First-principles data

crystal; space group; case; functional; remark; result; experiment
HfVSiN; R3m; -; PET-MAD-S 1.6 (machine-learned potential); -; K_0 171 GPa; -
Cu2HfSc; P4/mmm; -; PBEsol; -; electronic DOS in a window of about ±0.2 eV centered on the Fermi energy 1.121 states/eV per atom; -
hcp Au; -; -; EAM (force field); -; Debye temperature Θ_D from the average sound velocity 162.6 K; Au (fcc, Fm-3m): Debye temperature 162 K
NbTa5; P2/m; -1.2% [001] uniaxial strain; PBEsol; -; mean atomic volume 17.6 Å^3/atom; -
GeSiO4; C2; +1.2% uniaxial strain along [100]; optB88-vdW; doubtful; m_h* (harmonic average over directions) 2.381 m_0; -
TiWSe2; P-3m1; -; PBE; -; ΔH_f -0.27 eV atom⁻¹; -
SnMn3; P6_3/mmc; without spin polarization; PW91; doubtful: it includes the strain energy of another functional's geometry; E − E_FM (FM-initialized reference) 266.1 meV per Mn atom; -
Ga2NCl; -; sheet; PBEsol+D3(BJ); -; CBM effective mass 0.29 m_0; -
Sn2In2Ag2Au3; Imm2; -2.25% isotropic strain within the (100) plane; PBE; -; "lattice constant a 4.731 Å; lattice constant b 4.580 Å; length of lattice vector c 19.40 Å; ρ 10.06 g/cm3; average nearest-neighbor distance 2.801 Å; distance from gold to the closest atom in its first coordination shell 2.787 Å"; -
Mn2TiMoO7; Cm; -; r²SCANh; -; maximum site-projected spin moment 4.468 Bohr magnetons; -
WZrO5; Pm; -4.5% isotropic strain within the (100) plane; PBEsol; doubtful; strain energy 38.78 meV atom⁻¹; -
Mg2TlGaI8; Cmmm; -; PBEsol; -; ΔH_f -0.83 eV atom⁻¹; -
IrNa2O3; C2/m; -1.5% isotropic strain within the (001) plane; PBE; -; "maximum first-shell bond length around sodium 2.505 Å; lattice strain Δd/d_0 of the (001) planes 1.114 %"; -
YAlO3; P3m1; -; PBE; -; "C13 44.92 GPa; C33 56.20 GPa; C44 39.46 GPa; Poisson's ratio from the Hill-averaged bulk and shear moduli 0.272; longitudinal sound velocity v_l (polycrystalline) 5.646 km s⁻¹; S-wave velocity of the polycrystalline material 3.160 km s⁻¹"; "YAlO3 (Pnma): longitudinal speed of sound 8.13 km/s (at room temperature, from the elastic moduli and density); YAlO3 (perovskite structure, Pnma): transverse speed of sound 4.57 km/s (polycrystal)"
Ga2InN3; Cm; ordered Cm structure with 50% unlike-atom pairs; PBEsol; -; "lattice constant a 17.10 Å; lattice constant b 3.284 Å; length of lattice vector c 5.725 Å; ρ 6.482 g/cm3; average nearest-neighbor distance 1.976 Å; lattice angle β of the conventional cell 109.2 degrees"; -
Pb3CdSSe3; R3m; -1% biaxial strain in the (0001) plane; PBEsol; -; mean atomic volume 25.9 Å^3/atom; -
CoFeSi4; R-3m; -; PET-OMat-S (machine-learned potential); -; C44 52.71 GPa; -
In2CaSi2; P4mm; -1% isotropic strain within the (001) plane; PBEsol; -; mean atomic volume 26.7 Å^3/atom; -
GaAl2Sb3; Imm2; -; GLLB-SC; -; calculated lowest direct bandgap 1.655 eV; -
TiNiSi4; P2/c; -; r2SCAN; doubtful: it includes the strain energy of another functional's geometry; ΔH_f -0.21 eV atom⁻¹; -
Bi2SeTe2; Cm; -; PBE+D3(BJ); -; d_avg (Bi site to first-shell neighbours) 3.019 Å; -
YCu2InO4; C2/m; -; PBEsol; -; average nearest-neighbor distance at the 6-coordinate Y site 2.261 Å; -
La2CoAlO6; P4/mmm; -; PBEsol; -; magnetization M 0.12 Bohr magnetons per atom; -
β-ZrSi; Cmcm; -; r2SCAN; -; mean atomic volume 17.6 Å^3/atom; volume 17.49 Å³/atom (diffraction)
BaLaAlO4; I4mm; on the lattice of SrLaAlO4; r2SCAN; without LO-TO splitting; highest-frequency Γ mode without LO–TO splitting 669 cm-1; -
FeNi; Fmmm; -2% [100] uniaxial strain; PBEsol; -; mean atomic volume 10.7 Å^3/atom; unstrained FeNi (P4/mmm): volume 11.49 Å³/atom (diffraction)
Sn2SbAuS5; P3m1; -; PET-OMAD-S (machine-learned potential); -; ΔH_f -0.22 eV atom⁻¹; -
TiSnBa2O6; Amm2; uniaxially strained by +3% along [010], zero transverse strain; PBEsol; -; calculated lowest direct bandgap 2.414 eV; -
ScTiLa2O6; R-3; -; SevenNet-0 (machine-learned potential); -; lowest Γ-point phonon frequency excluding acoustic modes (imaginary reported as negative) -48.96 cm-1; -
TiHfC2; Pmmn; -; PBE; -; electronic DOS in a window of about ±0.2 eV centered on the Fermi energy 0.148 states/eV per atom; -
Zr2PbBaO6; Pmm2; -2% isotropic strain within the (001) plane; MACE-MPA-0 (machine-learned potential); -; "strain energy 9.020 meV atom⁻¹; direction-averaged in-plane stress σ_ip (positive for tension) -4.484 GPa"; -
Hg3S2Te; C2; +2.4% isotropic strain within the (100) plane; PBE+D3(BJ); -; "lattice constant a 7.510 Å; lattice constant b 4.317 Å; length of lattice vector c 9.918 Å; ρ 8.198 g/cm3; average nearest-neighbor distance 2.460 Å; distance from mercury to the closest atom in its first coordination shell 2.384 Å"; -